| Compound | Space group | Case | Functional | Remark | Result | experiment |
|---|---|---|---|---|---|---|
| ordered Ba₀.₅Sr₀.₅F | R3̄m, #166 | - | r²SCAN | - | cell length a 4.449 angstrom; length of lattice vector c 19.88 angstrom; mass density 3.844 g/cm3; avg. NN distance r_NN 2.503 angstrom; shortest center-to-vertex distance in the Ba coordination polyhedron 2.715 angstrom; d_max from Ba to its first coordination shell 2.715 angstrom | - |
| Nb₅Ru₃ intermetallic | P4/mmm, #123 | - | r²SCAN | - | formation energy per atom -0.21 eV per atom | - |
| La₃PAs₂ | Immm, #71 | - | MS1 | - | density of states within about 0.2 eV of the Fermi energy 0.043 states/eV per atom | - |
| FeInF6 | R-3 | - | r²SCAN | not the ground state | formation energy per atom -2.70 eV per atom | - |
| tin selenide (SnSe₂) | I4̄2d, #122 | - | HSE | - | cell length a 6.241 angstrom; length of lattice vector c 10.33 angstrom; mass density 4.566 g/cm3; avg. NN distance r_NN 2.541 angstrom; shortest center-to-vertex distance in the Se coordination polyhedron 2.541 angstrom; d_max from Se to its first coordination shell 2.541 angstrom | SnSe2 (trigonal, P-3m1): density = 6.01 g/cm³ |
| LaSc2In | P4/mmm | - | r²SCAN | - | density of states within about 0.2 eV of the Fermi energy 0.913 states/eV per atom; mean magnitude of the group velocity on the Fermi surface 3.204 10⁵ m/s; isotropic shear modulus μ (Hill approximation) 29.93 GPa; polycrystalline Young's modulus (Hill) 73.38 GPa; second-order elastic constant C11 79.75 GPa; second-order elastic constant C12 23.22 GPa | - |
| ZrRuAl2 | Cmcm | - | PBEsol+DMFT | - | maximum dynamically screened moment of a d shell in the paramagnetic state 0.093 μ_B; max. instantaneous d moment 1.423 μ_B; quasiparticle mass enhancement 1.052 | - |
| ordered ZrSi₀.₅Ge₀.₅O₄ | I4̄m2, #119 | - | PET-OMAD-S (machine-learned potential) | - | mixing enthalpy with respect to I41/amd ZrSiO₄ and I41/amd ZrGeO₄ 5.696 meV/atom | - |
| AuAgAl2 | P4/mmm | - | v2-sregTM | - | density of states within about 0.2 eV of the Fermi energy 0.281 states/eV per atom | - |
| BaAlAu₂Ga intermetallic | I4̄m2, #119 | with the lattice vectors of BaMgAu₂Ga | HSE | - | density of states within about 0.2 eV of the Fermi energy 0.430 states/eV per atom | - |
| ordered In₀.₅Ga₀.₅As₀.₅P₀.₅ | P4̄m2, #115 | ε_[001] = +1.5%, uniaxial | HISS | - | calculated bandgap 1.60 eV | - |
| strontium manganese lead germanide (Sr₂Mn₄PbGe₃) | Amm2, #38 | - | SOGGA | - | density of states within about 0.2 eV of the Fermi energy 0.501 states/eV per atom; spin polarisation in the vicinity of the Fermi level -9.05 %; largest atomic spin magnetic moment 2.204 μ_B | - |
| yttrium indium oxide (YInO₃) | Pnma, #62 | under biaxial strain of +1.6% in the (010) plane | r2SCAN+D3(BJ) | - | V/N 13.0 A^3/atom | unstrained YInO3 (P63cm): volume = 13.86 Å³/atom (diffraction) |
| Be₄CdSSe₄ | I4̄m2, #119 | - | r²SCAN | - | V/N 18.6 A^3/atom | - |
| VPt₅ intermetallic | P4/mmm, #123 | - | MACE-MPA-0 (machine-learned potential) | - | lowest ω_opt(Γ) (< 0 if imaginary) 44.80 cm⁻¹ | - |
| sodium calcium lanthanum bromide (NaCaLaBr₆) | P3, #143 | under biaxial strain of -0.75% in the (112̄0) plane | r²SCAN | - | ε(0) 11.3 | - |
| PbBaBO₃Br | P3, #143 | - | GGA-PBEsol | - | lowest ω_opt(Γ) (< 0 if imaginary) 50.90 cm⁻¹; mean electronic dielectric constant ε_∞ 3.460; mean long-wavelength refractive index 1.860; optical anisotropy Δn (n_e − n_o) -0.022 | - |
| Na3LiTe2 | P-4m2 | - | HSE | - | calculated bandgap 3.03 eV | - |
| Ti₂TaSn intermetallic | Ama2, #40 | - | GGA-PBEsol | - | incompressibility 142 GPa | - |
| WHfS₂Te₂ | P6̄m2, #187 | - | r2SCAN+rVV10 | - | mass density 7.927 g/cm3; avg. NN distance r_NN 2.643 angstrom; cell length a 3.528 angstrom; average nearest-neighbor distance at the 6-coordinate Hf site 2.563 angstrom | - |
| ordered Sc₀.₇₅In₀.₂₅N | Pm3̄m, #221 | at a pressure of 6 GPa | HSE | - | calculated bandgap 1.38 eV | - |
| ordered Hf₀.₂₅Zr₀.₅Ti₀.₂₅O₂ | I4̄2m, #121 | under biaxial strain of -1% in the (001) plane | SevenNet-l3i5 (machine-learned potential) | - | strain energy 3.176 meV/atom; avg. in-plane stress (+ = tension) -4.514 GPa | - |
| Al₄NAs₂P | R3m, #160 | - | HSE12s | - | calculated bandgap 0.44 eV | - |
| BiSBr | P21/m | +0.8% biaxial strain in the (100) plane | HSE06+D3 | - | calculated minimum vertical band gap 2.597 eV; strain energy 0.520 meV/atom; avg. in-plane stress (+ = tension) 0.256 GPa | BiSBr (Pnma): smallest direct gap = 2.25 eV (nanostructure, optical absorption) |